Benchmark for BaEr2CoO5 (Immm)

Volume. Calculations give 13.58 Å³/atom with GGA-PBE, 13.5 Å³/atom with r2SCAN+U, 13.06 Å³/atom with GGA-PBEsol, 13.78 Å³/atom with rigid-ion Morse (force field) and 13.83 Å³/atom with PET-OMat-S (machine-learned potential). Measurements give 13.67 Å³/atom (diffraction).